Al3As2Sb (P3m1, No. 156); DFT (LDA); calculated smallest valence-to-conduction band gap at the same k-point: 0.757 eV
sulvanite copper niobium selenide; DFT-HSE06; calculated smallest valence-to-conduction band gap at the same k-point: 2.734 eV [experimental value: smallest direct gap = 2.45 eV (powder, optical absorption)]
YInGa2Al2P6 (Cm, No. 8); HSE06@PBE; calculated smallest valence-to-conduction band gap at the same k-point: 2.018 eV
SrTiO3 (strontium titanate) (Amm2, No. 38); GW (G0W0@PBE); calculated smallest valence-to-conduction band gap at the same k-point: 3.852 eV [experimental value: SrTiO3 (cubic perovskite, Pm-3m): smallest direct gap = 3.75 eV (Γ-Γ)]
Rb2Mg8YLuSb8 (C2/m); DFT-PBE; calculated smallest valence-to-conduction band gap at the same k-point: 0.469 eV
BaSrZrTiO6 (Pmm2); vdW-DF-cx; calculated smallest valence-to-conduction band gap at the same k-point: 2.447 eV
ZnSnO2 (zinc tin oxide), nanosheet; DFT (LDA); calculated smallest valence-to-conduction band gap at the same k-point: 3.318 eV
ordered Hf0.75Ti0.25O2 (P-4m2, No. 115), at 12 GPa; DFT-PBEsol; calculated smallest valence-to-conduction band gap at the same k-point: 2.332 eV
CdI2-type hafnium diselenide; PBE+D3(BJ); calculated smallest valence-to-conduction band gap at the same k-point: 1.360 eV [experimental value: smallest direct gap = 2.02 eV (1T, reflectivity)]
KAgF2 (potassium silver fluoride) (P-3m1, No. 164); DFT-r2SCAN; calculated smallest valence-to-conduction band gap at the same k-point: 2.375 eV
ScNbO4 (scandium niobate) (P-4m2, No. 115); GW (G0W0@PBE); calculated smallest valence-to-conduction band gap at the same k-point: 3.220 eV [experimental value: ScNbO4 (monoclinic wolframite-type, P2/c): band gap = 4.8 eV (powder, UV-vis diffuse reflectance)]
Ba2OI2 (Cmmm, No. 65), +2% uniaxial strain along [010]; HSE06@PBE; calculated smallest valence-to-conduction band gap at the same k-point: 3.564 eV